DFT results

V3Mn2Ru (P4/mmm, tetragonal) by r²SCAN -> V/N 13 A^3/atom
Na2ReO3 (C2/m) by r²SCAN -> V/N 11 A^3/atom
Zn12Ti23SnO60 (Cm, monoclinic) by r²SCAN -> V/N 13 A^3/atom
Ti3CP (Cmcm, orthorhombic) by r²SCAN -> V/N 13 A^3/atom
MgPtAl2 (Cmcm) by r²SCAN -> V/N 17 A^3/atom
PbNiF4 (P2_1/c, monoclinic) by r²SCAN -> V/N 14 A^3/atom
Zr2CBi2 (R-3m) by r²SCAN+rVV10 -> V/N 23 A^3/atom
AgHg2GaSe4 (I-4, tetragonal) by r²SCAN+rVV10 -> V/N 27 A^3/atom
Na3Ba7Ir2 (Cmmm, orthorhombic) by r²SCAN -> V/N 49 A^3/atom
Li4FeW2SbO12 (P1) by r²SCAN+U -> V/N 10 A^3/atom
ScTa4C4 (P-3m1) by r²SCAN -> V/N 12 A^3/atom
Hf3ZrN2 (C2/m) by GGA-PBEsol -> V/N 15 A^3/atom
ZrTi3Sb2 (I4mm, tetragonal) by r²SCAN -> V/N 20 A^3/atom
Cu2In2TeS3 (C2, monoclinic) by r²SCAN -> V/N 23 A^3/atom
Ni2MnTe3 (P2_1/m, monoclinic) by r²SCAN+rVV10 -> V/N 22 A^3/atom
LaPtIn (P-62m, hexagonal) by r²SCAN -> V/N 24 A^3/atom
Sr2CaTi3O9 (P4/mmm, tetragonal) by r²SCAN -> V/N 12 A^3/atom
Ti2InN MAX phase by r²SCAN -> V/N 14 A^3/atom
Sr2Ta5O9 (P4/mmm, tetragonal) by r²SCAN -> V/N 13 A^3/atom
SrGeSe2 (P2_1/c, monoclinic) by r²SCAN -> V/N 29 A^3/atom
Ni11Ge2Te4 (P4mm, tetragonal) by r²SCAN+rVV10 -> V/N 15 A^3/atom
NdSiS3 (P2_1/c, monoclinic) by HSE -> V/N 23 A^3/atom
Ga8Sb7N (F-43m, cubic) by r²SCAN -> V/N 26 A^3/atom
Ag18Bi5RuSe18 (P1) by r²SCAN+rVV10 -> V/N 23 A^3/atom
ZnBe2S3 (Fdd2, orthorhombic) by r²SCAN -> V/N 16 A^3/atom
KYMnWO6 (P2_1, monoclinic) by r²SCAN -> V/N 12 A^3/atom
Pd13Ga2 (P-1, triclinic) by r²SCAN -> V/N 15 A^3/atom
GaSn3Bi (P2_1/m, monoclinic) by r²SCAN+rVV10 -> V/N 27 A^3/atom
ilmenite-type MnSnO3 by HSE -> V/N 12 A^3/atom; vs measured: volume = 12.02 Å³/atom (diffraction)
VCrGeC (P-3m1, trigonal) by GGA-PBEsol -> V/N 11 A^3/atom
Sr2ZnAsP (Pmmn, orthorhombic) by r²SCAN+rVV10 -> V/N 26 A^3/atom
Ta2GaH (P6_3/mmc, hexagonal), spin-paired calculation by r²SCAN -> V/N 13 A^3/atom